crystal	space group	case	functional	remark	result	expt.
cubic potassium bromoplatinate	-	-	PBEsol	-	electron effective mass 0.39 m₀	-
Hf2ZrGeO8	Pmm2	-	PBE	-	cell volume per atom 11.2 A^3/atom	-
Ni-Au-Sn compound NiAuSn8	C222, no. 21	+2% biaxial strain in the (001) plane, other dimensions held	PBE	doubtful	strain energy 7.641 meV/atom	-
WMoS2Se2	-	two-dimensional (2D) nanosheet, +0.8% biaxial strain in its plane	Stillinger-Weber (force field)	-	frequency of the lowest Γ-point optical mode (negative values denote imaginary frequencies) 74.60 cm^-1	-
YScAl2O6 (yttrium scandium aluminum oxide)	P21/c, no. 14	at 2.5 GPa	PBEsol	-	unit cell dimension a 5.162 Å; cell parameter along the b axis 5.180 Å; c-axis length 9.664 Å; calculated density 4.239 g/cm³; mean nearest-neighbour (NN) spacing 1.840 Å; shortest O–X distance (X in the first shell) 1.752 Å	-
SnGe3	R3m	-1% uniaxial strain along [11-20]	LDA	-	cell volume per atom 24.4 A^3/atom	-
magnesium telluride (MgTe)	P6422, no. 181	-	GW (G0W0@LDA)	-	calculated smallest direct gap 2.682 eV	MgTe (zincblende, F-43m): band gap = 3.4 eV (direct, low temperature)
TaTi3Si4 (tantalum titanium silicide)	Pmmm, no. 47	-	PET-OMAD-S (machine-learned potential)	without LO-TO splitting	highest Γ-point phonon frequency 394 cm^-1	-
ScGaO3 (scandium gallium oxide)	R32, no. 155	-2.4% biaxial strain in the (0001) plane	PBE	-	calculated E_gap 3.98 eV	-
Fe-Ni compound FeNi	R-3m, no. 166	-	PBE	-	magnetization M 1.58 μ_B/atom	Fe0.5Ni0.5 (alloy, Fm-3m): saturation moment per atom = 1.69 μB (experimental value quoted from Swartzendruber et al.)
L10 NiPt	P4/mmm	spins alternating (001) planes	LDA	doubtful: it includes the strain energy of another functional's geometry	relative energy E_rel (FM-initialized state taken as zero) -5.79 meV per Ni atom	-
WMoSe2Te2	P3m1, no. 156	at 4.5 GPa	PBE+D3(BJ)	-	unit cell dimension a 3.331 Å; c-axis length 12.75 Å; calculated density 9.389 g/cm³; mean nearest-neighbour (NN) spacing 2.581 Å; shortest Mo–X distance (X in the first shell) 2.518 Å; longest center-to-vertex distance in the Mo coordination polyhedron 2.693 Å	-
alpha-quartz germanium oxide	-	-0.75% uniaxial strain along [11-20]	PBE	-	strain energy 0.147 meV/atom; tension-positive uniaxial stress -0.375 GPa	-
LuYO3	P3m1	at 10 GPa	SevenNet-0 (machine-learned potential)	-	cell volume per atom 12.5 A^3/atom	-
Li12Au4SO11	Amm2, no. 38	-	PBE+D3(BJ)	doubtful: it includes the strain energy of another functional's geometry	ΔE_f -1.41 eV per atom	-
cubic CuRh2O4	-	+1% biaxial strain in the (001) plane	r²SCAN	doubtful	density of states within about 0.4 eV of the Fermi energy 0.558 states/eV per atom; spin polarisation of the electronic states near the Fermi level -53.44 %	-